Simulation summary

According to DFT-PBEsol, trigonal Ti₄NbAl (space group #156) has an atomic volume of 16.2 A^3/atom. According to r2SCAN+rVV10, Cd2Sn7 (space group P-43m) has an atomic volume of 32.5 A^3/atom. At the DFT-r2SCAN level, monoclinic MgZnHfGeO₆ (space group #14) (non-spin-polarized) shows an atomic volume of 12.2 A^3/atom. According to DFT-r2SCAN, orthorhombic Pt₃C (space group #62) has an atomic volume of 14.0 A^3/atom. At the DFT-r2SCAN level, tetragonal Mn₄Fe₅ (space group #139) shows an atomic volume of 12.7 A^3/atom. At the r2SCAN+U level, monoclinic NiFeHTeO₆ (space group #4) shows an atomic volume of 10.0 A^3/atom. According to r2SCAN+rVV10, monoclinic Al₂SnO₅ (space group #15) has an atomic volume of 9.7 A^3/atom. At the DFT-r2SCAN level, rhombohedral YFe₃ (space group #166) shows an atomic volume of 15.8 A^3/atom. According to r2SCAN+rVV10, monoclinic VSnAs₂ (space group #4) has an atomic volume of 20.6 A^3/atom. According to DFT-HSE06, monoclinic GeNbO₃F (space group #14) has an atomic volume of 14.3 A^3/atom. At the r2SCAN+rVV10 level, monoclinic MgW₂CoP₄ (space group #11) shows an atomic volume of 14.6 A^3/atom. According to r2SCAN+rVV10, monoclinic YAl₃Se₆ (space group #10) has an atomic volume of 27.1 A^3/atom. According to r2SCAN+rVV10, Bi2Cu2O5 (space group Pbcn) has an atomic volume of 13.2 A^3/atom. At the DFT-PBEsol level, orthorhombic MgCoN (space group #62) shows an atomic volume of 10.5 A^3/atom. According to r2SCAN+rVV10, rhombohedral InBS₃ (space group #155) has an atomic volume of 20.5 A^3/atom. According to DFT-r2SCAN, tetragonal Ni₂Pd₃Cu₂Au (space group #99) has an atomic volume of 13.4 A^3/atom. At the DFT-r2SCAN level, ZrMo2Ga4 (space group I4/mmm) (no spin) shows an atomic volume of 16.1 A^3/atom. According to DFT-r2SCAN, TiNb2Al (space group P42/mmc) has an atomic volume of 17.2 A^3/atom. According to DFT-r2SCAN, hexagonal RbBeSb (space group #187) has an atomic volume of 29.8 A^3/atom. According to r2SCAN+rVV10, orthorhombic CsNdHgPo₃ (space group #63) has an atomic volume of 39.8 A^3/atom. At the DFT-r2SCAN level, orthorhombic Ga₂HfO₅ (space group #55) shows an atomic volume of 10.4 A^3/atom. At the DFT-r2SCAN level, tetragonal MoMn₃C (space group #123) shows an atomic volume of 13.1 A^3/atom. According to r2SCAN+rVV10, Sr3LaScN4 (space group P21/c) has an atomic volume of 19.0 A^3/atom. According to DFT-r2SCAN, Pd2HfO5 (space group R-3m) has an atomic volume of 12.1 A^3/atom. At the DFT-r2SCAN level, tetragonal NaCuO (space group #139) shows an atomic volume of 14.8 A^3/atom. In the lab, NaCuO (I4/mmm) shows a volume of 15.27 Å³/atom (diffraction). At the r2SCAN+rVV10 level, monoclinic AgSiTe₂ (space group #7) shows an atomic volume of 29.4 A^3/atom. At the DFT-r2SCAN level, orthorhombic Na₃GaAs₂ (space group #72) shows an atomic volume of 24.4 A^3/atom. According to DFT-r2SCAN, cubic Co₁₀GeB₃ (space group #225) has an atomic volume of 9.8 A^3/atom. According to DFT-r2SCAN, Sr3ScInSb4 (space group Pmn21) has an atomic volume of 35.0 A^3/atom. At the DFT-HSE06 level, Eu3Cu2Se4 (space group R-3m) shows an atomic volume of 25.0 A^3/atom. According to r2SCAN+rVV10, AuSbF2 (space group C2) has an atomic volume of 17.5 A^3/atom. At the r2SCAN+U level, orthorhombic Ni₃IrO₅ (space group #29) shows an atomic volume of 9.8 A^3/atom.